[r2SCAN] monoclinic Cd2HgSn2Te5 (#8): formation enthalpy = -0.29 eV atom⁻¹
[PBEsol] monoclinic ordered Sn0.45Ge0.15Si0.4 (#5), -1% uniaxial strain along [001]: cell volume per atom = 26.5 Å3/atom
[PET-OMAD-S (machine-learned potential)] rhombohedral Ge2Mg2Si (#160): formation enthalpy = 0.28 eV atom⁻¹
[EV93] tetragonal Pb2SeTe3Zn2 (#115): median photon energy of the optical transitions = 3.674 eV
[r2SCAN] rhombohedral Al3As3In4P4 (#160): lattice constant a = 4.103 Å, cell length c = 70.44 Å, ρ_calc = 4.312 g/cm³, average distance from each atom to its closest neighbor = 2.459 Å, shortest In nearest-neighbour distance = 2.533 Å, maximum distance from In to its first-shell neighbors = 2.645 Å
[mBJ+SOC] trigonal Ac2O3 (#164), -3% biaxial strain in the (0001) plane: computed VBM–CBM gap = 4.81 eV
[r2SCAN] rhombohedral Cd3HgTe8Zn4 (#160): computed minimum direct band gap = 0.771 eV
[HSE06] tetragonal HfLi4Sc5 (#123): near-Fermi-level density of states (DOS, window half-width ≈ 0.2 eV) = 1.029 states/eV per atom
[HSE06] tetragonal NbO5Ta (#129): cell volume per atom = 14.1 Å3/atom
[optB88-vdW] tetragonal AlNi12P3 (#123): computed VBM–CBM gap = 0.00 eV
[GW (G0W0 from r²SCAN)] orthorhombic GaO3Sc (#31): computed minimum direct band gap = 5.331 eV
[PET-MAD-S 1.6 (machine-learned potential)] tetragonal AlSc5Zn4 (#123): lowest optical-branch frequency at the BZ center (negative for an imaginary mode) = 69.47 1/cm
[LDA] monoclinic S2Se2TaW (#6) (remark: doubtful: it includes the strain energy of another functional's geometry): formation enthalpy = -0.90 eV atom⁻¹
[r2SCAN] orthorhombic C2InV5 (#71): near-Fermi-level density of states (DOS, window half-width ≈ 0.2 eV) = 0.544 states/eV per atom
[PBEsol] tetragonal BaCo2Ga2 (#139): near-Fermi-level density of states (DOS, window half-width ≈ 0.2 eV) = 0.518 states/eV per atom
[PBEsol] orthorhombic AlNbO4 (#63) (remark: doubtful: two programs disagree under PBEsol): computed minimum direct band gap = 3.802 eV
[r2SCAN] MgHg4S5 (P3m1), -1% uniaxial strain along [1-100]: cell volume per atom = 25.4 Å3/atom
[CHGNet 0.3.0+D3(BJ) (machine-learned potential)] rhombohedral C4Cl3CoO4Si (#146), -1.5% uniaxial strain along [11-20]: elastic strain energy = -0.042 meV atom⁻¹, tension-positive uniaxial stress = -0.056 GPa
[optB88-vdW] AuIF6 (Immm) (remark: doubtful): electron effective mass m* = 0.63 m_0
[HSE06] fcc Fe (Fm-3m): near-Fermi-level density of states (DOS, window half-width ≈ 0.2 eV) = 0.514 states/eV per atom, spin polarization P close to the Fermi level = -59.48 %, largest atomic spin magnetic moment = 3.056 μ_B; vs experiment: ordered moment 0.7 μB (γ, for Fe, neutron diffraction)
[r²SCAN+rVV10] monoclinic Ge2H7NS (#9): electron effective mass m* = 0.59 m_0
[HSE06] La2TaNbO8 (P2): electron effective mass m* = 2.57 m_0
[PET-OMat-S (machine-learned potential)] HT-GePtTi, -2.25% biaxial strain in the (001) plane: elastic strain energy = 13.75 meV atom⁻¹, mean biaxial stress (tension positive) = -6.345 GPa
[HISS] orthorhombic Cu2TaW3 (#65), +1.5% uniaxial strain along [010]: near-Fermi-level density of states (DOS, window half-width ≈ 0.2 eV) = 0.553 states/eV per atom, elastic strain energy = 2.932 meV atom⁻¹, tension-positive uniaxial stress = 4.315 GPa
[LDA] Co4CuRuAl2 (Cmmm) (remark: doubtful: it includes the strain energy of another functional's geometry): formation enthalpy = -0.14 eV atom⁻¹
[PET-OMAD-S (machine-learned potential)] orthorhombic HfRh5 (#65), +3% biaxial strain in the (100) plane, other dimensions held: elastic strain energy = 39.45 meV atom⁻¹, mean biaxial stress (tension positive) = 14.00 GPa
[SevenNet-0 (machine-learned potential)] monoclinic C2HfN2V2Zr (#12) (remark: without LO-TO splitting): highest-frequency Γ mode without LO–TO splitting = 603 1/cm
[PBEsol] trigonal ordered Hg0.5Mg0.5Te (#156) (remark: doubtful: the gap is so narrow that the bands may be inverted): electron effective mass m* = 0.04 m_0
[SevenNet-0+D3(BJ) (machine-learned potential)] orthorhombic S2Si, -1.5% biaxial strain in the (010) plane: cell volume per atom = 23.3 Å3/atom; vs experiment: unstrained S2Si (Ibam): volume 24.96 Å³/atom (diffraction)
[PBEsol] La5AgS8 (I-4), -0.8% biaxial strain in the (100) plane: elastic strain energy = 1.213 meV atom⁻¹, mean biaxial stress (tension positive) = -1.179 GPa
[HSE06] tetragonal Cu2O2Sr (#141): computed VBM–CBM gap = 3.28 eV; vs experiment: band gap 3.3 eV
[HSE06] rhombohedral AuPd4Sb (#166) (remark: without LO-TO splitting): highest-frequency Γ mode without LO–TO splitting = 227 1/cm